According to DFT (LDA), MnIn2TiO6 (P-6m2) (-3% uniaxial strain along [11-20]) has a lattice constant c of 12.01 Å, a density of 6.316 g/cm³, a mean distance to the nearest neighbour of 1.960 Å, a shortest distance from O to its first shell of neighbours of 1.874 Å, a longest distance from O to its first shell of neighbours of 2.232 Å and a mean transverse strain of 1.118 %.
Experiment gives AgInSe2 (α-NaFeO2 type, R-3m) a = 3.947, c = 19.884 Å (300 K, metastable high-pressure phase at 1 bar). Experiment gives unstrained AgInSe2 (chalcopyrite, I-42d) a density of 5.81 g/cm³ (X-ray). According to DFT-PBEsol, AISe (#166) (+1.6% uniaxial strain along [1-100]) has a lattice constant c of 19.24 Å, a density of 7.254 g/cm³, a mean distance to the nearest neighbour of 2.782 Å, a shortest distance from In to its first shell of neighbours of 2.790 Å, a longest distance from In to its first shell of neighbours of 2.811 Å and a mean transverse strain of -0.560 %.
At the DFT-r2SCAN level, TaHf3N4 (R-3m) (at 1.5 GPa) (remark: doubtful) shows a lattice constant c of 30.95 Å.
At the DFT-PBEsol level, MgAg6 (#139) (-1% uniaxial strain along [100]) shows a lattice constant c of 27.81 Å, a density of 9.453 g/cm³, a mean distance to the nearest neighbour of 2.857 Å, a shortest distance from Mg to its first shell of neighbours of 2.860 Å, a longest distance from Mg to its first shell of neighbours of 2.928 Å and a mean transverse strain of 0.388 %.
At the DFT-PBEsol level, LaNd3Zr4O14 (#166) (-3% biaxial strain in the (11-20) plane) shows a lattice constant c of 17.90 Å, a density of 6.649 g/cm³, a mean distance to the nearest neighbour of 2.114 Å, a shortest distance from O to its first shell of neighbours of 2.047 Å, a longest distance from O to its first shell of neighbours of 2.310 Å and a strain normal to the (11-20) plane of 2.465 %.
Experimentally, Li3Al2 (R-3m) has a = 4.482, c = 14.18 Å (powder X-ray diffraction). At the DFT-r2SCAN level, Li3Al2 (#166) (remark: doubtful) shows a lattice constant c of 14.12 Å.
According to DFT-PBE, Fe9Pt2Pd (#123) (+3% biaxial strain in the (100) plane) has a lattice constant c of 11.70 Å, a density of 10.59 g/cm³, a mean distance to the nearest neighbour of 2.592 Å, a shortest distance from Fe to its first shell of neighbours of 2.592 Å, a longest distance from Fe to its first shell of neighbours of 2.732 Å and a strain normal to the (100) plane of -5.442 %.
At the DFT-PBE level, Cd3Zn2S5 (R3m) (+1% uniaxial strain along [11-20]) shows a lattice constant c of 49.99 Å, a density of 4.395 g/cm³, a mean distance to the nearest neighbour of 2.452 Å, a shortest distance from Zn to its first shell of neighbours of 2.348 Å, a longest distance from Zn to its first shell of neighbours of 2.448 Å and a mean transverse strain of -0.320 %.
According to DFT-PBE, CdPbSTe (#160) (remark: doubtful) has a lattice constant c of 21.92 Å.
In the lab, unstrained SnO2 (rutile, P42/mnm) shows a = 4.737, c = 3.186 Å (low temperature). In the lab, unstrained SnO2 (tetragonal, P42/mnm) shows a density of 7 g/cm³. At the DFT-PBEsol level, rutile SnO2 (P42/mnm) (-1.5% uniaxial strain along [100]) shows a lattice constant c of 3.212 Å, a density of 6.911 g/cm³, a mean distance to the nearest neighbour of 2.058 Å, a shortest distance from O to its first shell of neighbours of 2.058 Å, a longest distance from O to its first shell of neighbours of 2.067 Å and a mean transverse strain of 0.570 %.
When unstrained Pt5InAs (tetragonal, P4/mmm) is measured, a = 3.997, c = 7.055 Å. According to DFT-PBE, Pt5InAs (#123) (+3% biaxial strain in the (100) plane) has a lattice constant c of 7.369 Å, a density of 16.10 g/cm³, a mean distance to the nearest neighbour of 2.643 Å, a shortest distance from As to its first shell of neighbours of 2.520 Å, a longest distance from As to its first shell of neighbours of 2.611 Å and a strain normal to the (100) plane of -3.899 %.
At the DFT-r2SCAN level, Zr3N2 (#167) (-1% biaxial strain in the (10-10) plane) shows a lattice constant c of 15.55 Å, a density of 7.016 g/cm³, a mean distance to the nearest neighbour of 2.245 Å, a shortest distance from Zr to its first shell of neighbours of 2.241 Å and a longest distance from Zr to its first shell of neighbours of 2.306 Å.
As measured, unstrained Mo3InSe3 (P63/m) has c = 4.497 Å. According to DFT-PBE, Mo3InSe3 (#176) (+1.5% uniaxial strain along [11-20]) has a lattice constant c of 4.512 Å, a density of 6.548 g/cm³, a mean distance to the nearest neighbour of 2.740 Å, a shortest distance from Se to its first shell of neighbours of 2.622 Å, a longest distance from Se to its first shell of neighbours of 2.712 Å and a mean transverse strain of -0.431 %.
According to DFT-PBEsol, Pt2Ag2AlAs (P4mm) (+1% biaxial strain in the (100) plane) has a lattice constant c of 6.439 Å, a density of 11.57 g/cm³, a mean distance to the nearest neighbour of 2.554 Å, a shortest distance from Pt to its first shell of neighbours of 2.524 Å, a longest distance from Pt to its first shell of neighbours of 3.085 Å and a strain normal to the (100) plane of -1.498 %.
According to DFT-PBE, GeSi5C6 (P31m) (+0.5% biaxial strain in the (10-10) plane) has a lattice constant c of 5.155 Å, a density of 3.615 g/cm³, a mean distance to the nearest neighbour of 1.907 Å, a shortest distance from Si to its first shell of neighbours of 1.888 Å, a longest distance from Si to its first shell of neighbours of 1.924 Å and a strain normal to the (10-10) plane of -0.155 %.
When PdS2 (Pbca) is measured, a = 5.46, b = 5.541, c = 7.531 Å (powder, on the paper's own axes). According to rVV10, orthorhombic PdS2 (Pbca) (remark: doubtful) has a lattice constant c of 7.512 Å.
According to DFT (LDA), ordered Sc0.8In0.2N (#166) (-1% uniaxial strain along [11-20]) has a lattice constant c of 38.60 Å, a density of 5.442 g/cm³, a mean distance to the nearest neighbour of 2.217 Å, a shortest distance from Sc to its first shell of neighbours of 2.198 Å, a longest distance from Sc to its first shell of neighbours of 2.242 Å and a mean transverse strain of 0.217 %.
Experimentally, unstrained SrLaGaO4 (K2NiF4 type, I4/mmm) has a density of 6.388 g/cm³. At the DFT-PBEsol level, strontium lanthanum gallate (#107) (-0.5% biaxial strain in the (100) plane) shows a lattice constant c of 12.43 Å, a density of 6.532 g/cm³, a mean distance to the nearest neighbour of 2.096 Å, a shortest distance from O to its first shell of neighbours of 1.916 Å, a longest distance from O to its first shell of neighbours of 2.395 Å and a strain normal to the (100) plane of 0.411 %.
According to DFT-PBEsol, Pb3HfTi2O9 (#99) (remark: doubtful) has a lattice constant c of 12.45 Å and a mean distance from the Hf site to its 5 nearest neighbours of 2.022 Å.
According to DFT (LDA), Ta2NbN3 (#155) (-0.8% biaxial strain in the (10-10) plane) has a lattice constant c of 8.487 Å, a density of 13.24 g/cm³, a mean distance to the nearest neighbour of 2.189 Å, a shortest distance from Nb to its first shell of neighbours of 2.196 Å, a longest distance from Nb to its first shell of neighbours of 2.205 Å and a strain normal to the (10-10) plane of 0.491 %.
According to DFT-r2SCAN, MgCd4ZnS6 (P3m1) (-2.4% biaxial strain in the (10-10) plane) has a lattice constant c of 19.56 Å, a density of 4.316 g/cm³, a mean distance to the nearest neighbour of 2.449 Å, a shortest distance from Cd to its first shell of neighbours of 2.508 Å, a longest distance from Cd to its first shell of neighbours of 2.528 Å and a strain normal to the (10-10) plane of 2.723 %.
At the DFT-PBE level, HfV2H4 (#88) (-1% biaxial strain in the (100) plane) shows a lattice constant c of 7.753 Å, a density of 8.303 g/cm³, a mean distance to the nearest neighbour of 1.824 Å, a shortest distance from Hf to its first shell of neighbours of 2.023 Å, a longest distance from Hf to its first shell of neighbours of 2.041 Å and a strain normal to the (100) plane of 1.054 %.
At the DFT-PBE level, ordered In0.5Ga0.5YN2 (#111) (+0.75% biaxial strain in the (100) plane) shows a lattice constant c of 4.999 Å, a density of 5.388 g/cm³, a mean distance to the nearest neighbour of 2.115 Å, a shortest distance from Y to its first shell of neighbours of 2.248 Å, a longest distance from Y to its first shell of neighbours of 2.249 Å and a strain normal to the (100) plane of -1.068 %.
At the DFT-PBE level, Cs2Cd3N2Se (P6/mmm) shows a lattice constant c of 7.072 Å, a density of 3.929 g/cm³ and a mean distance to the nearest neighbour of 2.652 Å.